Calculated properties

At the r2SCAN meta-GGA level, Pt9ZnIn2 (P4/mmm, #123) shows an elastic shear modulus of 69.8 GPa, a tensile modulus of 190 GPa, a Poisson coefficient of 0.36, a ρ of 18.1 g/cm3, a bulk modulus of elasticity of 225 GPa and a universal anisotropy index A^U of 0.49.
According to r2SCAN meta-GGA, LaCoSn5 (P4/mmm) has an elastic shear modulus of 31.0 GPa, a tensile modulus of 79.9 GPa, a Poisson coefficient of 0.29, a ρ of 7.75 g/cm3, a bulk modulus of elasticity of 63.1 GPa and a universal anisotropy index A^U of 0.40.
At the r2SCAN meta-GGA level, Sc2AuAlC (P4/mmm, #123) shows an elastic shear modulus of 76.7 GPa, a tensile modulus of 192 GPa, a Poisson coefficient of 0.25, a ρ of 6.72 g/cm3, a bulk modulus of elasticity of 127 GPa and a universal anisotropy index A^U of 0.10.
At the r2SCAN+rVV10 level, LaAgSn2Te4 (P2/m) shows an elastic shear modulus of 19.8 GPa, a tensile modulus of 52.2 GPa, a Poisson coefficient of 0.32, a ρ of 6.49 g/cm3, a bulk modulus of elasticity of 47.7 GPa and a universal anisotropy index A^U of 1.9.
At the r2SCAN+rVV10 level, Pb3O(BO3)F (Pbcm, #57) shows an elastic shear modulus of 15.9 GPa, a tensile modulus of 42.6 GPa, a Poisson coefficient of 0.34, a ρ of 8.16 g/cm3, a bulk modulus of elasticity of 41.8 GPa and a universal anisotropy index A^U of 0.44.
According to r2SCAN meta-GGA, Li2Ca2P6O18·8H2O (P-1, #2) has an elastic shear modulus of 19.8 GPa, a tensile modulus of 50.8 GPa, a Poisson coefficient of 0.28, a ρ of 2.25 g/cm3, a bulk modulus of elasticity of 36.3 GPa and a universal anisotropy index A^U of 1.2.
According to r2SCAN meta-GGA, Ba13Sr3 (Amm2) has an elastic shear modulus of 6.2 GPa, a tensile modulus of 15.2 GPa, a Poisson coefficient of 0.22, a ρ of 3.27 g/cm3, a bulk modulus of elasticity of 9.1 GPa and a universal anisotropy index A^U of 0.29.
At the r2SCAN meta-GGA level, Na2BaSi4 (Ima2, #46) shows an elastic shear modulus of 16.4 GPa, a tensile modulus of 41.2 GPa, a Poisson coefficient of 0.26, a ρ of 2.67 g/cm3, a bulk modulus of elasticity of 28.5 GPa and a universal anisotropy index A^U of 0.16.
According to r2SCAN meta-GGA, Gd3Si2O6Cl5 (C2/m) has an elastic shear modulus of 28.7 GPa, a tensile modulus of 73.1 GPa, a Poisson coefficient of 0.28, a ρ of 4.16 g/cm3, a bulk modulus of elasticity of 52.4 GPa and a universal anisotropy index A^U of 1.4.
At the r2SCAN+rVV10 level, C20H14N4O4 (P-1) shows an elastic shear modulus of 4.8 GPa, a tensile modulus of 13.0 GPa, a Poisson coefficient of 0.35, a ρ of 1.51 g/cm3, a bulk modulus of elasticity of 12.2 GPa and a universal anisotropy index A^U of 5.1.
According to r2SCAN meta-GGA, Zr2Ni7 (C2/m, #12) has an elastic shear modulus of 80.6 GPa, a tensile modulus of 213 GPa, a Poisson coefficient of 0.32, a ρ of 8.66 g/cm3, a bulk modulus of elasticity of 197 GPa and a universal anisotropy index A^U of 0.49.
At the r2SCAN meta-GGA level, CaNb2O6 (C2/m, #12) shows an elastic shear modulus of 51.8 GPa, a tensile modulus of 133 GPa, a Poisson coefficient of 0.28, a ρ of 4.31 g/cm3, a bulk modulus of elasticity of 98.9 GPa and a universal anisotropy index A^U of 0.92. Experiment gives CaNb2O6 (fersmite, Pbcn) a density of 4.79 g/cm³ (natural mineral, about 6 wt% rare-earth oxides and 2 wt% TiO2).
According to r2SCAN meta-GGA, Zn2(SeO4)(TeO3) (P21, #4) has an elastic shear modulus of 24.3 GPa, a tensile modulus of 62.7 GPa, a Poisson coefficient of 0.29, a ρ of 4.98 g/cm3, a bulk modulus of elasticity of 44.3 GPa and a universal anisotropy index A^U of 0.75.
According to r2SCAN meta-GGA, La2Rh4ZnSi3 (P-4m2, #115) has an elastic shear modulus of 41.3 GPa, a tensile modulus of 113 GPa, a Poisson coefficient of 0.37, a ρ of 7.87 g/cm3, a bulk modulus of elasticity of 146 GPa and a universal anisotropy index A^U of 0.44.
At the r2SCAN meta-GGA level, Y4Mg3Au (P4/mmm, #123) shows an elastic shear modulus of 27.6 GPa, a tensile modulus of 70.4 GPa, a Poisson coefficient of 0.27, a ρ of 4.93 g/cm3, a bulk modulus of elasticity of 51.3 GPa and a universal anisotropy index A^U of 1.3.
At the r2SCAN+rVV10 level, Cs3NbCl8 (P63mc, #186) shows an elastic shear modulus of 5.6 GPa, a tensile modulus of 14.8 GPa, a Poisson coefficient of 0.33, a ρ of 3.32 g/cm3, a bulk modulus of elasticity of 14.2 GPa and a universal anisotropy index A^U of 0.29.
At the r2SCAN meta-GGA level, LaCrMnC2 (I-4m2, #119) shows an elastic shear modulus of 72.4 GPa, a tensile modulus of 184 GPa, a Poisson coefficient of 0.27, a ρ of 6.82 g/cm3, a bulk modulus of elasticity of 131 GPa and a universal anisotropy index A^U of 0.39.
At the r2SCAN+rVV10 level, C12H17FN2O3 (P-1, #2) shows an elastic shear modulus of 5.5 GPa, a tensile modulus of 14.5 GPa, a Poisson coefficient of 0.31, a ρ of 1.44 g/cm3, a bulk modulus of elasticity of 11.8 GPa and a universal anisotropy index A^U of 2.5.
At the r2SCAN meta-GGA level, Ba2Ag2Zn15 (R-3m, #166) shows an elastic shear modulus of 29.9 GPa, a tensile modulus of 77.6 GPa, a Poisson coefficient of 0.30, a ρ of 7.23 g/cm3, a bulk modulus of elasticity of 63.2 GPa and a universal anisotropy index A^U of 0.05.
According to r2SCAN+rVV10, C9H7FeO4 (P-1, #2) has an elastic shear modulus of 8.2 GPa, a tensile modulus of 21.0 GPa, a Poisson coefficient of 0.28, a ρ of 1.91 g/cm3, a bulk modulus of elasticity of 16.0 GPa and a universal anisotropy index A^U of 1.7.
At the r2SCAN meta-GGA level, β-Cu2V2O7 shows an elastic shear modulus of 30.3 GPa, a tensile modulus of 80.8 GPa, a Poisson coefficient of 0.33, a ρ of 3.87 g/cm3, a bulk modulus of elasticity of 69.9 GPa and a universal anisotropy index A^U of 2.5. When it is measured, the density is 3.869 g/cm³ (β (ziesite), calculated from X-ray cell) and the bulk modulus is 53.9 GPa (single crystal, single-crystal X-ray diffraction in helium).
According to r2SCAN meta-GGA, LaRuIrP2 (I-4m2, #119) has an elastic shear modulus of 47.0 GPa, a tensile modulus of 126 GPa, a Poisson coefficient of 0.34, a ρ of 9.10 g/cm3, a bulk modulus of elasticity of 126 GPa and a universal anisotropy index A^U of 6.6.
At the r2SCAN meta-GGA level, LaAu2Al5 (Immm, #71) shows an elastic shear modulus of 53.0 GPa, a tensile modulus of 136 GPa, a Poisson coefficient of 0.28, a ρ of 7.19 g/cm3, a bulk modulus of elasticity of 102 GPa and a universal anisotropy index A^U of 0.06.
At the r2SCAN meta-GGA level, IrSi64 (R-3m, #166) shows an elastic shear modulus of 59.9 GPa, a tensile modulus of 149 GPa, a Poisson coefficient of 0.24, a ρ of 2.54 g/cm3, a bulk modulus of elasticity of 97.2 GPa and a universal anisotropy index A^U of 0.44.
At the r2SCAN meta-GGA level, Mg2Rh4GaSi (P4/mmm) shows an elastic shear modulus of 97.8 GPa, a tensile modulus of 250 GPa, a Poisson coefficient of 0.28, a ρ of 8.58 g/cm3, a bulk modulus of elasticity of 187 GPa and a universal anisotropy index A^U of 0.01.
At the r2SCAN meta-GGA level, Ru2PdAl3 (Cmmm, #65) shows an elastic shear modulus of 122 GPa, a tensile modulus of 305 GPa, a Poisson coefficient of 0.25, a ρ of 8.02 g/cm3, a bulk modulus of elasticity of 207 GPa and a universal anisotropy index A^U of 0.01.
At the r2SCAN meta-GGA level, Sr2TiIrO6 (Fm-3m) shows an elastic shear modulus of 95.6 GPa, a tensile modulus of 247 GPa, a Poisson coefficient of 0.29, a ρ of 7.03 g/cm3, a bulk modulus of elasticity of 196 GPa and a universal anisotropy index A^U of 0.14.
According to r2SCAN meta-GGA, Sc5SiSe5 (C2/m, #12) has an elastic shear modulus of 50.1 GPa, a tensile modulus of 122 GPa, a Poisson coefficient of 0.22, a ρ of 4.44 g/cm3, a bulk modulus of elasticity of 72.9 GPa and a universal anisotropy index A^U of 0.39.
At the r2SCAN+rVV10 level, P2TeSe6 (R3) shows an elastic shear modulus of 11.7 GPa, a tensile modulus of 29.5 GPa, a Poisson coefficient of 0.26, a ρ of 4.56 g/cm3, a bulk modulus of elasticity of 18.1 GPa and a universal anisotropy index A^U of 2.3.
At the r2SCAN meta-GGA level, Ca4Ti3O10 (Pbca) shows an elastic shear modulus of 87.6 GPa, a tensile modulus of 223 GPa, a Poisson coefficient of 0.28, a ρ of 3.88 g/cm3, a bulk modulus of elasticity of 165 GPa and a universal anisotropy index A^U of 0.08.
At the r2SCAN meta-GGA level, Ag2Au8In (C2/m) shows an elastic shear modulus of 21.9 GPa, a tensile modulus of 61.9 GPa, a Poisson coefficient of 0.42, a ρ of 15.4 g/cm3, a bulk modulus of elasticity of 123 GPa and a universal anisotropy index A^U of 1.5.
According to r2SCAN meta-GGA, U3NiRu2Al3 (P-62m, #189) has an elastic shear modulus of 54.8 GPa, a tensile modulus of 144 GPa, a Poisson coefficient of 0.32, a ρ of 10.7 g/cm3, a bulk modulus of elasticity of 132 GPa and a universal anisotropy index A^U of 0.09.